Simulation summary

crystal	space group	system	functional	remark	result	expt.
Sc2In2AlN5	R3m	-	PET-OMat-S (machine-learned potential)	-	isotropic shear modulus μ (Hill approximation) 111.9 GPa; VRH-averaged elastic modulus E 279.9 GPa; single-crystal elastic constant C11 354.2 GPa; single-crystal elastic constant C12 123.1 GPa; single-crystal elastic constant C13 85.00 GPa; single-crystal elastic constant C33 389.1 GPa	-
c-silicon	-	(111) surface, 12.6 Å thick hydrogen-passivated film	revPBE	-	EA 3.71 eV	-
HfRu	-	(110) film, about 9 Å thick, with Ti for the outermost Hf	DFT-PBE	-	mean NN distance 2.643 Å; thickness d from the bottommost to the topmost atom 6.568 Å; nearest-neighbor distance between a substituted site and the rest of the film 2.648 Å	-
Si3C2Ge	I-4m2, #119	N_C defect, 1 in every 10 substituted	DFT (LDA)	-	electronic DOS in a window of about ±0.4 eV centered on the Fermi energy 0.211 states/eV per atom	-
zincblende indium antimonide	F-43m, #216	(110) surface, 6.9-Å-thick slab	WC	-	computed energy band gap 0.15 eV	bulk InSb (ZnS type, F-43m): band gap 0.17 eV (298 K)
InTe	Fm-3m	(110) surface, 17.4 Å film	DFT (LDA)	doubtful	electronic DOS in a window of about ±0.2 eV centered on the Fermi energy 0.510 states/eV per atom	-
TiMo2SiC4	P3m1, #156	neutral Vac_C defect (site 6 of 8), pure-element reservoirs, 48-atom supercell	DFT (r2SCAN)	-	defect formation energy 0.65 eV	-
1T-tin diselenide	P-3m1, #164	-	HSE06@PBE	-	computed direct gap E_g,dir 1.449 eV	smallest direct gap 1.62 eV (CdI2 type, single crystal, 300 K, forbidden direct transitions, optical absorption edge)
CaMg2	P63/mmc, #194	neutral Ca_Mg defect (12-fold site), supercell size: 36 atoms	DFT (r2SCAN)	-	electronic DOS in a window of about ±0.4 eV centered on the Fermi energy 0.624 states/eV per atom	-
zinc-blende SnC	F-43m	-	DFT-PBE	-	computed energy band gap 0.65 eV	-
titanium	-	(11-20)-oriented slab, ~7 Å thick	DFT-PBE	doubtful	electronic DOS in a window of about ±0.2 eV centered on the Fermi energy 1.064 states/eV per atom	-
1T'-tantalum ditelluride	-	-	DFT-PBEsol	-	formation energy from the elements -0.39 eV atom⁻¹	-
KNa2AuO2	Pnnm	(001) surface, 4.0 Å film	HSE06@PBE	-	computed energy band gap 2.64 eV	-
Sb3GaSeS3Te2	Cm	-	r2SCAN+D3(BJ)	-	volumetric mass density 5.372 g/cm^3; mean NN distance 2.623 Å; unit cell dimension a 18.80 Å; lattice parameter b 3.941 Å; unit-cell edge length c 7.266 Å; conventional unit cell angle β 96.35 degrees	-
Al4Hf2C5	R-3m	-	r2SCAN+SOC	-	computed energy band gap 0.00 eV	-
clinoenstatite-type magnesium metagermanate	-	(001) surface, 10.2-Å-thick slab	hybrid DFT (HSE06)	-	IP 7.53 eV	-
wurtzite boron phosphide	P63mc, #186	Si_P defect, 1 in every 18 substituted	DFT-PBE	-	ΔE_sub 1.62 eV	-
V6SiAs	Pm-3	-	DFT-PBE	doubtful	electronic DOS in a window of about ±0.4 eV centered on the Fermi energy 0.936 states/eV per atom	-
rocksalt tin selenide	-	-	DFT-PBE	doubtful: it includes the strain energy of another functional's geometry	formation energy from the elements -0.44 eV atom⁻¹	SnSe (Pnma): formation enthalpy -21.7 kcal/mol, or -0.471 eV/atom (298 K, hot-zone calorimetry)
HfTiC2	P4/mmm, #123	-	DFT-PBEsol	-	unit cell dimension a 3.170 Å; unit-cell edge length c 4.468 Å; volumetric mass density 9.259 g/cm^3; mean NN distance 2.234 Å; minimum nearest-neighbour distance 2.234 Å	-
Li2TaNbS6	R3, #146	-	DFT-PBEsol	-	unit cell dimension a 6.151 Å; unit-cell edge length c 17.41 Å; volumetric mass density 4.192 g/cm^3; mean NN distance 2.378 Å; average bond length from Li to its 6 closest atoms 2.564 Å	-
GeTiSn2O8	R3m, #160	-	rigid-ion Morse (force field)	doubtful: the cell and its end members may not have kept one structure	GeTi3O8–GeSn3O8 mixing energy (R3m endmembers as reference) -9.233 meV/atom	-
Hf2SnSiO8	I-4m2	-	SevenNet-0+D3(BJ) (machine-learned potential)	-	formation energy from the elements -2.86 eV atom⁻¹	-
In2AlSb2As	P3m1	(11-20) surface, 11.1 Å film	DFT-PBEsol	-	mean NN distance 2.631 Å; geometric slab thickness excluding atomic radii 9.820 Å; minimum nearest-neighbour distance 2.418 Å	-
ZrO2	Pca21	(100) surface, 5.3 Å film	DFT (LDA)	-	EA 4.12 eV	ZrO2 (phase not stated): electron affinity 2.07 eV
In3GaSb4	P-43m, #215	-	DFT (LDA)	doubtful	transverse elastic wave velocity in the polycrystal 1.667 km/s; Debye temperature derived from elastic moduli 175.3 K	-
beta-gallium oxide	C2/m, #12	-	HSE06@PBE	-	computed energy band gap 4.02 eV	band gap 4.7 eV (β, approximate)
InAlAs2	P-3m1, #164	-	r2SCAN+D4	doubtful: it includes the strain energy of another functional's geometry	formation energy from the elements -0.19 eV atom⁻¹	-
AuCuIn8	C222, #21	(010) surface, 6.0-Å-thick slab	DFT-PBE	-	E_vac − E_F 4.06 eV	-
chalcopyrite copper indium diselenide	-	-	SevenNet-0 (machine-learned potential)	-	volume 25.4 Å³/atom	volume 24.24 Å³/atom (diffraction)
Hg2SSe	P3m1, #156	(11-20) surface, 8.5-Å-thick slab	HSEsol	-	computed direct gap E_g,dir 1.597 eV	-
α-lithium aluminate	-	-	r2SCAN+D3(BJ)-ATM	-	bulk modulus B_0 160 GPa	-